Computed values

AgBe2Te4Tl [I-4] by HSE → calculated minimum direct band gap 0.79 eV
Rh4ZnB3 [Pmmm] by r²SCAN, from the Fermi surface → directionally averaged Drude plasma energy 4.80 eV
NaLi3S2 [Pmn21] by HSE → calculated minimum direct band gap 4.77 eV
LaZn2As2 [P-3m1] by phonons alone in PBEsol, at 300 K → electron mean free path λ (300 K) 4.4 nm
La2Mg3P4 [P6_3/mmc] by r²SCAN → net spin moment 0.0 Bohr magnetons per atom
Ba2ClN2 [C2/c] by r²SCAN+rVV10 → average volume per atom 23 Å3/atom
CrB-type BNb by PBEsol, quasi-harmonic to first order → orientationally averaged linear TEC α at T = 300 K (GGA-PBEsol) 4.9 ×10⁻⁶ K⁻¹, mean linear CTE (300–1000 K, PBEsol) 6.1 ×10⁻⁶ K⁻¹, PBEsol Grüneisen parameter γ at 300 K 1.47; vs experiment: linear thermal expansion coefficient = 12.9 10⁻⁶/K (300 to 1300 K)
CaO6SrTi2 [Pmc2_1] by r²SCAN → ε∞ 5.45, lowest optical phonon frequency 64 cm-1, highest zone-centre vibrational frequency including the LO shift 828 cm-1, maximum principal refractive index n_max 2.35, largest principal Born effective charge of Ti 6.83 e
ordered Ga0.5Al1.5O3 [R3] by DD-r²SCANH with spin-orbit coupling → calculated VBM–CBM gap 8.7 eV; vs experiment: Ga0.5Al1.5O3 (alloy, R-3c): band gap = 7.88 eV (film, XPS energy-loss onset)
Na6O5Sn [I4mm] by HSE → calculated minimum direct band gap 3.42 eV, calculated Eg^SOC 3.42 eV, ρ_calc 3.55 g/cm^3, decomposition energy (negative if stable) 6 meV/atom
AgPS3 [C2/m] by the Bethe-Salpeter equation (on r²SCAN's bands) → Eb^BSE (lowest singlet exciton) 0.360 eV, splitting between the lowest singlet and the lowest bright exciton 137 meV, energy spacing from the lowest singlet exciton (S1) to the first nondark one 110 meV, total oscillator strength density of the lowest-lying bright exciton 0.30 per nm³, lowest bright exciton oscillator strength for optimally polarised light 0.9 per nm³, singlet–triplet energy gap ΔEST 73.3 meV
InLiMg2 [P4/mmm] by r²SCAN, for the best-conducting or the mean polarisation → lowest plasmon energy (best-conducting or mean polarization) 11.20 eV